When the (010) surface of Mg2ZnS3 in Fdd2 is calculated with r2SCAN meta-GGA, the ionization potential is 6.69 eV. When a (110)-oriented surface of CdIn2GeN4 in Pmn21 is calculated with r2SCAN meta-GGA, the ionization potential is 5.25 eV. When a (010)-oriented surface of HfGe11N16 in Pm is calculated with r2SCAN meta-GGA, the ionization potential is 5.15 eV. When a (2-1-12)-oriented surface of BaGeTeO6 in P312 is calculated with r²SCAN+rVV10, the ionization potential is 6.58 eV. When a (010)-oriented surface of Ba2ZnSb2 in Ibam is calculated with r²SCAN+rVV10, the ionization potential is 2.98 eV. When a (102)-oriented surface of barium copper sulfur fluoride in P4/nmm is calculated with r²SCAN+rVV10, the ionization potential is 3.10 eV. When a (0001)-oriented surface of calcium magnesium nitride in P-3m1 is calculated with r2SCAN meta-GGA, the ionization potential is 3.23 eV. We ran r2SCAN meta-GGA on a (100)-oriented surface of Li4Cu3Ni3Te2O16 in C2 and found that its ionization potential is 5.89 eV. When the (110) surface of ZnMoO4 in C2/m is calculated with r²SCAN+U+rVV10, the ionization potential is 7.41 eV. When a (100)-oriented surface of MnRh2O4 in Fd-3m is calculated with r²SCAN+U, the ionization potential is 4.33 eV. We ran r2SCAN meta-GGA on a (102)-oriented surface of Zn2OSe in I-42d and found that its ionization potential is 5.88 eV. When a (0001)-oriented surface of α-gallium germanium telluride is calculated with r2SCAN meta-GGA, the ionization potential is 5.17 eV. We ran r2SCAN meta-GGA on a (001)-oriented surface of anti-K2NiF4-type Sr4Sb2O and found that its ionization potential is 3.46 eV. We ran r²SCAN+rVV10 on a (130)-oriented surface of LaYbS3 in Cmcm and found that its ionization potential is 5.04 eV. We ran r2SCAN meta-GGA on a (110)-oriented surface of Al2SbP in I-42d and found that its ionization potential is 5.48 eV. We ran r²SCAN+rVV10 on the (100) surface of Hg3ZnS4 in P-43m and found that its ionization potential is 5.78 eV. When a (100)-oriented surface of BeCdGe2As4 in I-4 is calculated with r²SCAN+rVV10, the ionization potential is 5.04 eV. We ran r²SCAN+rVV10 on a (10-10)-oriented surface of Cs6MgO4 in P63mc and found that its ionization potential is 1.48 eV. We ran r²SCAN+rVV10 on a (001)-oriented surface of Ag2CdSiS4 in I-42m and found that its ionization potential is 5.26 eV. When a (011)-oriented surface of double perovskite NaLa2RuO6 is calculated with r2SCAN meta-GGA, the ionization potential is 3.57 eV. When a (0001)-oriented surface of DyZnPO in R-3m is calculated with r2SCAN meta-GGA (remark: 4f levels left out), the ionization potential is 4.36 eV. When a (210)-oriented surface of PbPtSe in P213 is calculated with r2SCAN meta-GGA, the ionization potential is 4.59 eV. We ran r²SCAN+U on a (101)-oriented surface of ramsdellite titanium dioxide and found that its ionization potential is 7.89 eV. Experimentally, TiO2 (I41/amd) has an ionisation energy of 8.07 eV ((101) face, photoelectron spectroscopy). When the (0001) surface of 1T-SnSe2 in P-3m1 is calculated with r²SCAN+rVV10, the ionization potential is 6.33 eV.